Y6WO12 (R-3): calculated and measured properties

Lattice constant c
- lab: 9.332 Å (diffraction)
- lab: 9.313 Å (powder X-ray diffraction)
- lab: 9.309 Å (diffraction)
- calculated, r2SCAN: 9.328 Å
- calculated, PBE: 9.37 Å
- calculated, HSE06: 9.31 Å

Lattice constant a
- lab: 9.755 Å (powder X-ray diffraction)
- lab: 9.751 Å (diffraction)
- calculated, r2SCAN: 9.769 Å
- calculated, HSE06: 9.743 Å
- calculated, PBE: 9.811 Å

Volume
- lab: 13.45 Å³/atom (diffraction)
- calculated, PBE: 13.7 Å³/atom
- calculated, HSE06: 13.43 Å³/atom
- calculated, PET-MAD-S 1.6 (machine-learned potential): 13.5 Å³/atom
- calculated, HSEsol: 13.12 Å³/atom
- calculated, r2SCAN+D3(BJ): 13.39 Å³/atom
- calculated, r2SCAN: 13.5 Å³/atom
- calculated, BEEF-vdW: 13.89 Å³/atom
- calculated, HISS: 13.34 Å³/atom
- calculated, vdW-DF2: 14.38 Å³/atom
- calculated, MACE-MPA-0 (machine-learned potential): 14.01 Å³/atom
- calculated, PET-OMAD-S (machine-learned potential): 13.27 Å³/atom
- calculated, r2SCAN+rVV10: 13.39 Å³/atom
- calculated, PBEsol: 13.27 Å³/atom

Formation energy
- lab: -6694 kJ/mol, or -3.6515 eV/atom (formation enthalpy)
- calculated, HSEsol: -3.55 eV/atom
- calculated, vdW-DF2: -3.776 eV/atom
- calculated, r2SCAN+D3(BJ): -3.679 eV/atom
- calculated, BEEF-vdW: -3.434 eV/atom
- calculated, PBE: -3.342 eV/atom
- calculated, r2SCAN: -3.627 eV/atom
- calculated, HSE06: -3.456 eV/atom
- calculated, r2SCAN+rVV10: -3.681 eV/atom
- calculated, PBEsol: -3.465 eV/atom